First-principles data

| Compound | Symmetry | System | measured | Theory | Remark | Result |
|---|---|---|---|---|---|---|
| NbSi₇C₈ | P3m1 | - | - | PET-OMAD-S (machine-learned potential) | - | elastic constant C11 425.3 GPa; elastic constant C12 107.5 GPa; elastic constant C13 83.96 GPa; elastic constant C33 481.8 GPa; elastic constant C44 -3.78 GPa |
| Hf2Ti2AlN3 | P63/mmc | +1% biaxial strain in the (0001) plane | - | r2SCAN | - | density of states within about 0.4 eV of the Fermi level 0.279 states/eV per atom; energy relative to the unstrained cell 3.010 meV/atom; mean in-plane stress, positive in tension 3.870 GPa |
| CsLaS₂ | R3̄m | under biaxial strain of +1% in the (0001) plane | - | PBE | - | energy relative to the unstrained cell 1.272 meV/atom; mean in-plane stress, positive in tension 0.751 GPa |
| tantalum carbide | P6₃mc | - | TaC (Fm-3m): volume = 11.04 Å³/atom (diffraction) | r2SCAN | - | volume 13.9 Å³/atom |
| dilead molybdate | C2/m | - | - | r2SCAN | - | mean distance from the Mo site to its 4 nearest neighbours 1.774 Å |
| ordered Ga₀.₅Al₀.₅P | R3m | - | - | GFN1-xTB (tight binding) | - | volume 21.9 Å³/atom |
| Zn2SeTe | R3m | - | - | Stillinger-Weber (force field) | without LO-TO splitting | highest zone-center phonon 314 cm-1 |
| ordered Si₀.₂₅Ge₀.₇₅ | P3m1 | - | - | SevenNet-l3i5 (machine-learned potential) | - | volume 22.9 Å³/atom |
| VNbO4 | Cmmm | +1% biaxial strain in the (100) plane | - | PBE | - | longest distance from Nb to its first shell of neighbours 2.022 Å; strain normal to the (100) plane -0.346 % |
| rock-salt indium nitride | Fm3̄m | - | - | PBE | - | shear modulus (Hill average) 95.98 GPa; Young's modulus (Hill average) 240.3 GPa; elastic constant C11 254.0 GPa; elastic constant C12 115.4 GPa; elastic constant C44 119.4 GPa; Poisson's ratio (Hill average) 0.252 |
| MnPtTe2 | Pmma | - | - | PBEsol | - | density of states within about 0.2 eV of the Fermi level 0.701 states/eV per atom; spin polarisation near the Fermi level -17.49 %; largest spin moment on one atom 3.134 μB |
| W₆PtPd | P4/mmm | - | - | PBE | - | volume 15.8 Å³/atom |
| SnGeS₃Se | P1 | under biaxial strain of +3% in the (001) plane | - | rSCAN | - | volume 28.2 Å³/atom |
| ZnSiO3 | R32 | +4.5% uniaxial strain along [11-20] | - | PBE | - | electron effective mass 0.31 m_e |
| rock-salt CsF | Fm-3m | - | shear modulus = 9.61 GPa (NaCl structure, polycrystal, 298 K, Voigt-Reuss-Hill average of single-crystal constants, from single-crystal elastic constants), Young's modulus = 25.41 GPa (NaCl structure, polycrystal, 298 K, Voigt-Reuss-Hill average of single-crystal constants, from single-crystal elastic constants), C11 = 44.06 GPa (NaCl structure, single crystal, 298 K, adiabatic, ultrasonic), C12 = 13.8 GPa (NaCl structure), Poisson's ratio = 0.323 (NaCl structure, polycrystal, 298 K, Voigt-Reuss-Hill average of single-crystal constants, from single-crystal elastic constants) | r2SCAN | - | shear modulus (Hill average) 10.50 GPa; Young's modulus (Hill average) 27.74 GPa; elastic constant C11 51.77 GPa; elastic constant C12 12.87 GPa; Poisson's ratio (Hill average) 0.321 |
| Si5GeN8 | Pm | -1.5% uniaxial strain along [100] | - | HSE06@PBE | - | computed smallest direct gap 5.667 eV |
| zinc-blende aluminum antimonide | - | uniaxially strained by +1% along [111] | unstrained AlSb (zincblende, F-43m): electron mass = 0.39 m_e (X minimum) | r2SCAN | doubtful: the k-points may have missed a band edge, or a crossing of bands | electron effective mass 0.34 m_e |
| In₆AlGaS₈ | Amm2 | under biaxial strain of -1.2% in the (010) plane | - | r2SCAN | - | lattice constant a 11.09 Å; lattice constant b 11.87 Å; lattice constant c 6.214 Å; density 4.231 g/cm³; mean distance to the nearest neighbour 2.474 Å; shortest distance from Ga to its first shell of neighbours 2.285 Å |
| Pt₃Cd₄ | C2/m | - | - | PET-OMat-S (machine-learned potential) | - | volume 21.0 Å³/atom |
| PbZrTe₃ | P6₃/mmc | - | - | PBE | - | density 6.950 g/cm³; mean distance to the nearest neighbour 3.067 Å; lattice constant a 7.695 Å; lattice constant c 6.348 Å; mean distance from the Pb site to its 12 nearest neighbours 3.809 Å |
| Zn₆STe₅ | Cm | under biaxial strain of -1% in the (010) plane | - | Stillinger-Weber (force field) | - | volume 26.6 Å³/atom |
| Fe₂Co₃Ag₃ | P4mm | uniaxially strained by +0.75% along [001] | - | LDA | - | magnetic moment 1.23 μB/atom |
| RuCoSi₂ | P4/mmm | - | - | optB88-vdW | doubtful: it includes the strain energy of another functional's geometry | formation energy -0.33 eV/atom |
| CoFe | Pm-3m | - | saturation moment per atom = 2.5 μB (0 K) | PBEsol | - | magnetic moment 2.21 μB/atom |
| SrCu₂PbSe₄ | Ama2 | - | - | PBEsol | - | volume 24.7 Å³/atom |
| ordered Ge₀.₂₅Si₀.₇₅ | P3m1 | +2% biaxial strain parallel to (101̄0), zero out-of-plane strain | - | Tersoff (force field) | - | lowest optical phonon at the zone centre (negative if imaginary) 145.1 cm⁻¹ |
| SiC₇ | P4̄3m | under biaxial strain of +2% in the (001) plane | - | HSE06@PBE | - | computed band gap 3.20 eV |
| MnFe₃ | P4/mmm | - | - | r2SCAN | - | density of states within about 0.2 eV of the Fermi level 0.607 states/eV per atom; mean Fermi velocity 3.130 10⁵ m/s; spin polarisation near the Fermi level 29.29 %; largest spin moment on one atom 2.570 μB |
| Sn₃S₂Se | C2/m | uniaxially strained by +2% along [001] | - | rev-vdW-DF2 | doubtful: the gap is so narrow that the bands may be inverted | hole mass (harmonic mean over directions) 0.125 m_e |
| La₂ScBiO₆ | Fm3̄m | - | - | LAK | - | hole mass (harmonic mean over directions) 0.600 m_e |
| anatase (titanium dioxide) | - | - | band gap = 3.2 eV (anatase) | GW (G₀W₀@PBE) | - | computed band gap 3.58 eV |
| Sb2Te3 | R-3m | +2% biaxial strain in the (0001) plane | - | CHGNet 0.3.0+D3(BJ) (machine-learned potential) | - | energy relative to the unstrained cell 1.108 meV/atom; mean in-plane stress, positive in tension 0.238 GPa |